DFT results

[PET-MAD-S 1.6 (machine-learned potential)] RbKPb2Bi2 [P3m1, #156]: elastic constant C44 = 13.36 GPa, Poisson's ratio (Hill average) = 0.264, longitudinal speed of sound in a polycrystal = 2.203 km/s, transverse speed of sound in a polycrystal = 1.248 km/s, elastic Debye temperature = 119.5 K
[HSE06] 2H-InAgO2 [P6_3/mmc, #194]: computed smallest direct gap = 2.593 eV [measured: InAgO2 (3-layer polytype, R-3m): smallest direct gap 3.0 eV (powder, diffuse reflectance)]
[PET-MAD-S 1.6 (machine-learned potential)] W2TiSiC4 [P3m1]: lowest optical phonon at the zone centre (negative if imaginary) = 67.34 cm⁻¹
[EAM (force field)] FePdCu2 [I-4m2, #119]: bulk modulus = 134 GPa
[optPBE-vdW] Ca2CuFeO3Se [P4/nmm, #129]: density of states within about 0.4 eV of the Fermi level = 0.402 states/eV per atom, spin polarisation near the Fermi level = -59.80 %, largest spin moment on one atom = 3.348 μB [measured: Ca2CuFeO3Se (P-42m): ordered moment 4.02 μB (for Fe, 8 K, neutron powder diffraction)]
[HSE06] Ti3V3MoNi [R-3, #148]: volume = 14.4 Å³/atom
[PET-OMat-S (machine-learned potential)] LaVO3 [Imma, #74]: volume = 12.6 Å³/atom [measured: LaVO3 (Pnma): volume 12.08 Å³/atom (diffraction)]
[PBEsol+DMFT] Cr2Pt9Cu [P4/mmm, #123]: largest lasting moment of a d shell in the paramagnet = 3.341 μB, largest instantaneous moment of a d shell = 3.626 μB